According to N12-SX, ScBiO3(100) (space group Pnma, #62) (8.8 Å thin film) has an EA of 2.71 eV.

According to LDA, Sc5Ga2N7(001) (space group C2/m, #12) (13.7 Å thin film) (remark: doubtful: it includes the strain energy of another functional's geometry) has a surface energy per unit area of 2.20 J m-2.

According to HSE06, a (11-20) film of Y2PtAs2 (about 8 Å thick (on the ordered crystal's own axes), with Pd for the outermost Pt) has an ionization potential of 3.88 eV.

According to r2SCAN+rVV10, WHfTe4 (space group Cm, #8) has a mean Te–neighbor distance (3 nearest neighbors) of 2.824 Å.

According to HSEsol, neutral Kr at an interstitial site in Ba2Au5As3 (space group P-4m2, #115) (periodic cell with 30 atoms) has a DOS within ~0.4 eV of EF of 0.234 states/eV per atom.

According to PBEsol, Mg2Cd2PdPtCu6 (space group R3m, #160) has an enthalpy of formation of -0.23 eV atom⁻¹.

According to PBEsol, Cs4HgP2 (space group R-3m, #166) has a c13 of 6.91 GPa, a c33 of 32.88 GPa, a c44 of 4.63 GPa, a Voigt-Reuss-Hill Poisson ratio ν_VRH of 0.303, a speed of sound (longitudinal, polycrystalline) of 2.285 km/s and a transverse sound velocity vt of the polycrystalline aggregate of 1.214 km/s.

According to SCAN+rVV10, a 2D sheet of PdSnSe4 (space group C2/m, #12) (1-layer-thick film) has a cleaving energy of 0.34 J m-2.

At the PBEsol level, MgCu2SiSe3Te (space group Cm, #8) shows a compression modulus of 63 GPa.

According to LDA, Ti3Ru2Au (space group P4/mmm, #123) has a DOS within ~0.4 eV of EF of 0.778 states/eV per atom.

At the r2SCAN+SOC level, MoPt3(110) (space group Pmmm, #47) (4.5 Å thin film) (remark: doubtful: it includes the strain energy of another functional's geometry) shows a surface energy per unit area of 1.82 J m-2.

At the r2SCAN level, substitutional Sn on the As site (site 3 of 5) in In6Ga2As5Sb3 (space group Pm, #6) (1 out of 10) shows a cell length a of 8.682 Å, a length of lattice vector b of 4.374 Å, a cell parameter along the c axis of 12.54 Å, an average nearest-neighbor distance at the 4-coordinate dopant site of 2.793 Å and a change in average atomic volume of 1.142 %.

At the r2SCAN level, Al4CO4 (space group Cmc2_1, #36) shows a cell length a of 5.738 Å, a length of lattice vector b of 8.538 Å and a cell parameter along the c axis of 9.095 Å. Measurements on Al4CO4 (Cmc21) find a = 5.76, b = 8.537, c = 9.121 Å (diffraction, on the paper's own axes).

At the r2SCAN level, rocksalt ScSe shows a cell length a of 5.468 Å, a crystallographic density Dx of 5.034 g/cm3, an average nearest-neighbour interatomic distance of 2.734 Å and a mean Se–neighbor distance (6 nearest neighbors) of 2.734 Å. Experimentally, it has a = 5.398 Å (NaCl type, 298 K).

At the r2SCAN level, FeNi2Pt4 (space group Immm) shows a net magnetization of 0.90 Bohr magnetons per atom.

At the SG4 level, La6NiSn2 (space group Fm-3m, #225) shows a DOS within ~0.2 eV of EF of 0.978 states/eV per atom.

According to r2SCAN+rVV10, Pd3Te2(0001) (space group R32, #155) (5.3 Å thin film) has a DOS within ~0.2 eV of EF of 0.749 states/eV per atom.

At the HISS level, Ba2MnWO6 (space group I4/mmm, #139) (remark: not the ground state) shows a calculated energy of the lowest unoccupied state relative to the highest occupied state of 2.962 eV and a maximum site-projected spin moment of 4.423 Bohr magnetons. In the lab, Ba2MnWO6 (Fm-3m) shows an ordered moment of 4.5 μB (for Mn, give or take 0.1, at 2 K, by neutron diffraction, on a powder).

According to r2SCAN, substitutional Li on the Ag site in Pt6AgIn (space group P4/mmm, #123) (1 out of 4) has a substitution energy of -1.59 eV.

According to r2SCAN, V substituting for Mn in Mn2Al5 (space group R-3m) (1 in 8) (remark: doubtful) has a net spin magnetic moment per cell of 18.41 Bohr magnetons.

According to PBEsol, a neutral vacant O site (site 5 of 8) in Mg5Zn3O8 (space group Pm, #6) (32-atom cell, chemical potentials of the pure elements) has an E_f of 6.82 eV.

According to r2SCAN, substitutional Si on the P site in chalcopyrite ZnGeP2 (1 out of 16) has a cell length a of 5.439 Å, a cell parameter along the c axis of 10.81 Å, an average nearest-neighbor distance at the 4-coordinate dopant site of 2.380 Å and a change in average atomic volume of 0.430 %.

At the r2SCAN+rVV10 level, a neutral Ta interstitial in TaW3S3Se5 (space group Cm) (24-atom cell) (remark: doubtful: the cells may differ in a second way, such as a distortion that only some of them made, so their differences needn't come from the stated change) shows a DOS within ~0.4 eV of EF of 0.257 states/eV per atom.

At the r2SCAN level, H8CdCuO4Cl4 (space group P-1) shows a maximum site-projected spin moment of 0.637 Bohr magnetons.

At the WC level, Rh2Ni3(001) (space group Immm, #71) (12.8 Å thin film) shows a WF of 4.46 eV.

At the BEEF-vdW level, TaAuZn2 (space group Cmmm, #65) shows a calculated energy gap of 0.00 eV.

At the r2SCAN level, the (001) surface of La4YSe5 (space group I4/m) (6.0 Å film) shows a surface energy per unit area of 0.49 J m-2.

At the r2SCAN+D3(BJ) level, HfTaSe2Te2 (space group C2/m, #12) shows an enthalpy of formation of -0.91 eV atom⁻¹.

At the r2SCAN level, LaAuAl(100) (space group Imm2, #44) (9.2 Å thin film) shows an average nearest-neighbour interatomic distance of 2.811 Å, a film thickness t from the outermost nuclear positions of 7.007 Å and a shortest interatomic distance d_min of 2.626 Å.

According to r2SCAN+D3(BJ), AlGa3S6 (space group Cm) (remark: doubtful: it includes the strain energy of another functional's geometry) has a ΔH_mix relative to Ga2S3 (I41md) and Al2S3 (I41md) of 1.663 meV atom⁻¹.

According to r2SCAN, substitutional P on the Se site in MgZn3Se4 (space group P-43m, #215) (1 out of 16) has a substitution energy of 2.45 eV.

At the HSE06 level, HfTi2SiO8(010) (space group Imm2, #44) (9.7 Å thin film) shows an ionization potential of 7.89 eV.